Simulation summary

Formula  Symmetry  System  Theory  Remark  Result  measured
W2IrNi  Pmm2  +3% uniaxial strain along [100]  r2SCAN+SOC  doubtful  energy relative to the unstrained cell 17.23 meV/atom  -
CaC4Se4  #141  -  r2SCAN meta-GGA  -  static dielectric constant 10.1  -
H6O2ICl  #160  (0001) in-plane biaxial strain of -3%  r2SCAN+rVV10  -  volume 13.2 Å³ per atom  -
Mg2NaInSe4  Cm  on the lattice of Mg2AgInSe4  HSE06 hybrid DFT  -  calculated smallest direct gap 2.077 eV  -
vanadium-gallium (V3Ga)  #223  keeping the Nb3Ga lattice  mBEEF  -  net magnetic moment 0.68 μB per atom  -
H2InCl5  #1  -  DFT-LDA  -  hole mass (harmonic mean over directions) 1.270 m_e  -
In2GaAlP4 (indium gallium aluminum phosphide)  #8  (100) in-plane biaxial strain of -3.6%  DFT (PBEsol)  doubtful  static dielectric constant 12.4  -
Ca2CdTe3  P-3m1  on the lattice of Ca2MgTe3  r2SCAN meta-GGA  without LO-TO splitting  highest zone-center phonon frequency 228 cm⁻¹  -
SnSiO4  Cmmm  +3% shear strain between [001] and [010]  r2SCAN-L  -  calculated band gap 2.44 eV  -
tungsten phosphide (WP)  #194  atoms initially in the NiAs-type arrangement  r2SCAN meta-GGA  -  resistivity at 300 K 20.1 μΩ cm  WP (orthorhombic MnP-type (B31), Pnma): resistivity 40 μΩ cm (single crystal, 295 K, four-probe resistivity)
TiNbO4 (titanium niobium oxide)  #119  -2% strain applied along the [001] axis  DFT (PBEsol)  -  lowest optical phonon at the zone centre (negative if imaginary) 135.3 cm⁻¹  -
Sc2CF2  #164  -  r2SCAN+SOC  -  volume 12.6 Å³ per atom  -
Al3B4N7  #160  -  r2SCAN meta-GGA  -  mean electron effective mass 0.42 electron masses  -
Ba5V4O15 (barium vanadium oxide)  #164  -  DFT (PBEsol)  -  formation energy -2.79 eV per atom  -
CuZnGe  F-43m  on the lattice of AuZnGe  vdW-DF3-opt1  -  lowest optical phonon at the zone centre (negative if imaginary) 84.50 cm⁻¹  -
Ni-Au compound NiAu  #129  pressurized to 6 GPa  LDA+SOC  -  density of states within about 0.2 eV of the Fermi level 1.117 states/eV per atom; largest spin moment on one atom 0.397 μB; largest orbital moment on one atom, in size 0.041 μB  -